Simulation summary

* CaSn3Se4 in Pm-3m, #221: r²SCAN computed energy gap 0.00 eV
* Bi5SbTe6 in P3m1, #156, V_Bi× (site 2 of 5), 36-atom cell: optB88-vdW (remark: doubtful) total magnetic moment per cell 0.904 Bohr magnetons
* In2GaN3 (100) surface in Cmc2_1, #36, 15.6 Å film: DFT-LDA electron affinity 4.97 eV
* OsSb2 in Pnnm, (100) surface, 11.9 Å film: r²SCAN WF 4.64 eV
* NbMo (110) surface in Pm-3m, #221, 13.7 Å film: GGA-PBEsol WF 4.59 eV
* KAg2SbTe4 in I-42m, #121: GGA-PBEsol (remark: doubtful: the gap is so narrow that the bands may be inverted) harmonic average of the effective mass of holes over crystal directions 0.480 m0
* LaFe4Sb12 in Im-3, #204, Si_Sb, 4.17% Si: GGA-PBE total magnetic moment per cell 2.738 Bohr magnetons, max. atomic spin moment ms 0.480 Bohr magnetons
* Li4AgCl5 (100) surface in I4/mmm, #139, 5.6 Å film: HSE computed energy gap 2.77 eV
* In2Si2O7 in C2/m, neutral Si vacancy, 33-atom cell: HSE06@PBE computed HOMO-LUMO energy gap ΔEHL 1.211 eV, max. atomic spin moment ms 0.626 Bohr magnetons
* NbTi3O8 in Cmmm, #65, vanadium on the Ti site (site 1 of 2), 1 in 6: GGA-PBEsol unit cell dimension a 6.548 Å, b-axis length 6.586 Å, c 5.917 Å, doped-site bond distance d_avg, averaged over the 6 nearest neighbours 1.974 Å, relative variation of the volume per atom -0.543 %
* CdCl2-type cobalt(II) chloride, two-dimensional crystal, 1 layer: LDA+U net spin moment 1.00 Bohr magnetons per atom
* ScGaAlN3 (010) surface in Imm2, #44, 8.8 Å film: GGA-PBE E_surf 0.91 J m-2
* rock-salt tin monoselenide (110) surface, 10.5 Å film: r²SCAN average nearest-neighbor distance 2.876 Å, film thickness (nucleus to nucleus) 8.275 Å, shortest interatomic distance 2.838 Å
* brucite MgH2O2, two-dimensional crystal, 2 layers: PBE+D3(BJ) computed minimum direct energy gap 3.332 eV
* GeTe (germanium telluride), V_Te× in a sheet, 36-atom cell: GGA-PBEsol distance between the outermost atomic planes 3.165 Å, average outward displacement of the defect's nearest neighbors -0.304 Å, maximum host-atom displacement Δr_max 0.848 Å
* Sr2CdSi2O7 in P-42_1m, #113: GGA-PBEsol average volume per atom 14.8 Å^3/atom
* SbVO4 (100) surface in I-4m2, #119, 3.9 Å film: GGA-PBEsol E_surf -0.25 J m-2
* Co2NiSi6 in P-3m1, #164: GGA-PBEsol unit cell dimension a 3.759 Å, c 9.266 Å
* Nb in Im-3m, (110) surface, 9.4 Å film: GGA-PBE WF 4.49 eV [expt.: work function 4.63 eV ((110) face)]
* CuPt-ordered InAs0.5Sb0.5 (11-20) surface, 8.9 Å film: WC computed minimum direct energy gap 0.777 eV [expt.: InAs0.5Sb0.5 (alloy, zinc blende, F-43m): band gap 0.11 eV (film, 5 K, magneto-infrared transmission)]
* ordered GeSe0.5Te0.5 (010) surface in Cm, #8, 10.1 Å film: DFT-LDA ionization potential (IP) 5.14 eV
* ordered AlP0.5As0.5 (11-20) surface in P3m1, #156, 11.8 Å film: PET-MAD-S 1.6 (machine-learned potential) E_surf 0.82 J m-2
* ordered AlP0.2As0.8 in Imm2, #44: DFT-LDA harmonic average of the effective mass of holes over crystal directions 0.251 m0
* FeNiB2 (010) surface in Amm2, #38, 8.7 Å film: GGA-PBE computed energy gap 0.00 eV
* wurtzite AlP in P63mc, (10-10) surface, 13.4 Å film: HSE06@PBE electron affinity 3.67 eV
* Hg3S2Se in Cm, (010) surface, 6.3 Å film: HSE computed energy gap 1.63 eV
* zinc-blende gallium phosphide (110) surface, 11.7 Å film: GGA-PBEsol electron affinity 4.31 eV [expt.: electron affinity 3.74 eV ((110) face, photoemission ionisation energy less the band gap)]
* ordered W0.75Mo0.25Si2 in P2/m, #10, Hf_W (site 1 of 2), 1 in 6: GGA-PBEsol average DOS within approximately ±0.4 eV of the Fermi level 0.233 states/eV per atom
* Ca3ZnF8 in Pm-3m, #221: rSCAN (remark: doubtful: it includes the strain energy of another functional's geometry) formation energy -3.80 eV per atom
* RuMnO4 in Cmmm, #65: DFT-LDA (remark: doubtful: it includes the strain energy of another functional's geometry) formation energy -1.68 eV per atom
* Zn3CoBr8, two-dimensional crystal: GGA-PBEsol formation energy -0.82 eV per atom
* B2 TiCo (110) surface, 8.4 Å film: MEAM (force field) E_surf 2.69 J m-2